First-principles data

According to revPBE, NiTi2 (Fm-3m) has a V/N of 16.9 Å³ per atom. In experiments on NiTi2 (Fd-3m), the volume is 15.11 Å³/atom (diffraction).
At the MACE-MPA-0 (machine-learned potential) level, hafnium germanate (P-421m) (+2.4% biaxial strain in the (001) plane) shows a V/N of 11.5 Å³ per atom. In the lab, unstrained HfGeO4 (I41/a) shows a volume of 10.34 Å³/atom (diffraction).
According to PET-OMAD-S (machine-learned potential), Na4HgP2 (R-3m) has a V/N of 25.9 Å³ per atom. In experiments on it, the volume is 26.32 Å³/atom (diffraction).
At the PET-OMAD-S (machine-learned potential) level, PbBi (C2/m) (remark: doubtful: it relaxed to a cell whose proportions differ from the given one's by over 8%) shows a V/N of 32.9 Å³ per atom.
According to DFT-PBEsol, Pt2GeSi (Pmn21) has a V/N of 15.5 Å³ per atom.
According to PET-OMat-S (machine-learned potential), LaNi2SnPb (I4mm) has a V/N of 21.8 Å³ per atom.
At the DFT-PBE level, Li2HfWO6 (R3) (+3.6% uniaxial strain along [0001]) shows a V/N of 11.1 Å³ per atom.
At the SevenNet-0 (machine-learned potential) level, Ge6STe5 (P1) (+1% biaxial strain in the (001) plane) shows a V/N of 28.4 Å³ per atom.